Calculated properties

[HISS] barium calcium titanium oxide (BaCaTi2O6) in #25: hole effective mass mh* harmonically averaged over directions = 1.165 m₀
[HSE06] scandium zirconium oxide (Sc2Zr2O7) in #12, (110) slab, film 15.8 angstroms in thickness: average nearest-neighbor distance = 1.990 Å, separation of the film's two opposite outermost atomic planes = 15.07 Å, minimum atomic pair distance r_min = 1.945 Å
[HSE06] strontium copper silicide (SrCu2Si2) in #139, Pt atom occupying a Cu lattice site, site fraction 1/10: substitutional energy = -1.66 eV
[r²SCAN] Y-Zn-Al compound YZn2Al2 in #139, neutral Al-site vacancy, 25-atom supercell, elemental reference states: defect formation enthalpy ΔHf = 1.81 eV
[SG4] scandium zinc sulfide (Sc4ZnS2) in #11, Cl atom occupying a S lattice site, site fraction 1/8 (remark: doubtful: it includes the strain energy of another functional's geometry): substitutional energy = 1.40 eV
[HSE06] barium yttrium cobalt phosphide (BaYCo4P4) in #123, (101) slab, film 3.5 angstroms in thickness (remark: doubtful: it includes the strain energy of another functional's geometry): surface energy σ = 0.99 J m-2
[HISS] Al1 Fe1 Mn1 Mo1 V1 in #160, Ga atom occupying an Al lattice site, site fraction 1/7: near-Fermi-level density of states (DOS, window half-width ≈ 0.4 eV) = 0.366 states/eV per atom
[HSE06] Sn4Bi2P in R-3m, neutral Sn vacancy (3-fold site), 28-atom cell, from the pure elements (remark: doubtful: it includes the strain energy of another functional's geometry): defect formation enthalpy ΔHf = 0.68 eV
[GGA-PBEsol] Ti-Mn-Pd compound Ti3MnPd4 in #123, (110) slab, film 6.5 angstroms in thickness: surface energy σ = 2.00 J m-2
[SG4] CaAu2AgZn2 in P-3m1, (11-20) surface, 8.9 Å film: WF = 3.85 eV
[HSEsol] Ti2VMo2 in R-3m, (0001) surface, 4.5 Å film: theoretical Eg = 0.00 eV
[WC] MgTiIrPt in I-4m2, (100) surface, 10.3 Å film: WF = 4.44 eV
[r²SCAN] Co-Ni compound CoNi5 in #187: transverse sound velocity vt of the polycrystalline aggregate = 3.241 km/s, Debye temperature from elastic constants = 491.6 K
[PET-OMat-S (machine-learned potential)] As3 Ga6 P1 Sb2 in #1: formation energy from the elements = -0.26 eV/atom
[LDA] indium selenide (In5Se) in #8, (010) slab, film 7.7 angstroms in thickness: theoretical Eg = 0.00 eV
[LDA] Ti-Cu-Al compound Ti3Cu4Al2 in #164, (11-20) slab, film 8.5 angstroms in thickness: near-Fermi-level density of states (DOS, window half-width ≈ 0.2 eV) = 0.814 states/eV per atom, spin polarization ratio near the Fermi energy = -1.35 %, largest atomic spin magnetic moment = 0.755 μ_B
[GW (G0W0 from r²SCAN)] Mo1 S3 Se1 W1 in #8, nanosheet, N = 2 layers: theoretical lowest direct bandgap = 1.904 eV
[GGA-PBEsol] Fe-Co compound Fe4Co5 in #139: net spin moment = 2.13 μB/atom
[r²SCAN] Ag-Cu compound Ag4Cu in #129, (100) slab, film 7.1 angstroms in thickness: near-Fermi-level density of states (DOS, window half-width ≈ 0.2 eV) = 0.282 states/eV per atom
[r²SCAN] lanthanum niobium oxide (LaNbO4) in #13, (010) slab, film 17.0 angstroms in thickness: theoretical Eg = 3.83 eV; vs observed: LaNbO4 (C2/c): optical gap = 4.35 eV (from a fit that allows for excitons, at an unstated temperature, by diffuse reflectance, on a powder)
[LAK] hafnium tungsten titanium oxide (HfWTi2O8) in #65: near-Fermi-level density of states (DOS, window half-width ≈ 0.4 eV) = 0.544 states/eV per atom
[r²SCAN+D3(BJ)-ATM] Mg-Y-Zn-Al compound MgY4Zn2Al in #166, (10-10) slab, film 4.4 angstroms in thickness: theoretical Eg = 0.00 eV
[GGA-PBEsol] Au in Im-3m, As substituting for Au, 1 in 32: lattice parameter a = 3.246 Å, average bond length at the dopant site (8 nearest neighbors) = 2.788 Å, change in cell volume per atom = 0.175 %
[GGA-PBEsol] Rh-Co compound Rh2Co3 in #139, (101) slab, film 10.3 angstroms in thickness: net spin moment = 1.12 μB/atom